First-principles data

At the r2SCAN level, Ir3Te4Se2 [P-1, triclinic] shows a volume of 23.9 Å³ per atom.
At the r2SCAN level, Al2Cu7Ca3 [C2/m, monoclinic] (spin-unpolarized) shows an E_form of -0.19 eV per atom.
At the r2SCAN level, Ta2Ni3Si [P63/mmc] shows a largest atomic magnetic moment of 0.57 μ_B, a magnetization of 0.44 T and an abs(P(EF)) of 5 %.
At the r²SCAN+rVV10 level, Tl2Ge2S3 [R-3m] shows an E_form of -0.27 eV per atom.
At the VASP (PBEsol with hybrid band edges) level, WSe2, doped with 10^19.6 cm⁻³ Nb, grown at 900 °C with anion share 0.3 and 10^−3.5 bar of hydrogen, annealed at 425 °C (remark: an upper limit) shows a log10 of the compensating charge concentration in cm⁻³ of 12.
At the HSE06 level, beta-zirconium nitride chloride shows a computed energy gap of 2.73 eV. When it is measured, the band gap is 3.0 eV.
According to r2SCAN, TiMg2O3 [P63/mmc, hexagonal] has a net magnetization of 0.00 Bohr magnetons per atom.
According to r2SCAN, cesium hexafluoroaurate [R-3, rhombohedral] has a net magnetization of 0.00 Bohr magnetons per atom.
According to HSE06, molybdenum dibromide dioxide [Cc, monoclinic] has a computed smallest direct gap of 2.21 eV.
According to r²SCAN+rVV10, TlPd (211) [Pm-3m, cubic] has a surface formation energy of 0.91 J m-2.
According to r²SCAN+rVV10, PbSnO2 [Pmma] has an E_form of -1.36 eV per atom.
At the r2SCAN level, ZnKP [P63/mmc, hexagonal] shows a mass density of 3.10 g/cm^3, a decomposition energy (negative if stable) of -106 meV per atom and a cohesive energy of 2.50 eV per atom.
According to our DFT code (r²SCAN, Freysoldt), fourfold vacancy beside Sn in polar HfO2 at Δμ(O) = −3 eV has a trap depth of the first electron of 2.62 eV, an optical trap depth E_opt for the first electron of 4.05 eV, an effective Hubbard U of the defect of -0.406 eV and a binding energy of 0.185 eV.
At the r2SCAN level, Bi2LiRbO6 [R3, rhombohedral] shows a mass density of 5.54 g/cm^3, a decomposition energy (negative if stable) of 18 meV per atom and a cohesive energy of 3.68 eV per atom.
At the r2SCAN level, BaZr(BO3)2 [R-3] shows a high-frequency dielectric constant ε∞ (r2SCAN) of 3.27.
At the VASP (RPBE) level, Ir(111)-supported Ir3Sn at a temperature of 150 °C shows a minimum energy change for swapping with a second-layer atom of 1.05 eV, an adsorption energy of CO of -1.34 eV, a C–O stretch frequency of on-top CO of 2044 cm-1 and a coverage of CO of 0.25 ML.
At the r²SCAN+rVV10 level, GaOsAc2 [Pmmn, orthorhombic] shows a volume of 28.3 Å³ per atom.
According to PBE, Be2Zr2I [P-6m2, hexagonal] has a net magnetization of 0.00 Bohr magnetons per atom.
At the r²SCAN+rVV10 level, Th2Si3Te [Ama2, orthorhombic] shows a volume of 24.5 Å³ per atom.
According to PBE, Al2Pt3Ac [P6/mmm, hexagonal] has a computed energy gap of 0.00 eV.
At the DFT code (PBEsol) level, ZrO2: monoclinic ZrO2 with 1 C, 1 N and 1 H added, and 1 O removed, structure fb5844 shows an energy relative to the starting structure of -2.78 eV.
According to r2SCAN, InBiSr2O6 [R-3, rhombohedral] has a net magnetization of 0.00 Bohr magnetons per atom.
According to r2SCAN, IrLiTe2 [P-3m1, trigonal] has an E_form of -0.60 eV per atom.
According to r2SCAN, SrNb2O11P2 [C2, monoclinic] (spin-unpolarized) has a volume of 13.3 Å³ per atom.
At the r2SCAN level, AgSr2O2Cl [R-3m, rhombohedral] shows a net magnetization of 0.00 Bohr magnetons per atom.
At the r2SCAN level, SnPtTa [F-43m, cubic] shows an E_form of -0.28 eV per atom.
According to HSE06, with the vacuum from r²SCAN+rVV10, ZnBa2P2 (100) [Ibam, orthorhombic] has an ionisation energy calculated with HSE06 of 2.79 eV and an EA (HSE06) of 1.57 eV.
According to PBE, D023-Ga3Zr has a volume of 17.5 Å³ per atom.
According to r2SCAN, AlNi7Sb2 [C2/m, monoclinic] has a mass density of 9.04 g/cm^3, a decomposition energy (negative if stable) of 118 meV per atom, a cohesive energy of 4.28 eV per atom and a D(EF) of 0.61 per eV per atom.
According to PBE, inverse perovskite PbBa3O (211) [Pm-3m, cubic] has an electron work function of 2.17 eV.
According to r2SCAN, the (0001) surface of IrPtSi3 [P-3m1] has an electron work function of 4.20 eV.
According to r²SCAN+rVV10, Ba3O4I2 [C2/c, monoclinic] has a net magnetization of 0.00 Bohr magnetons per atom.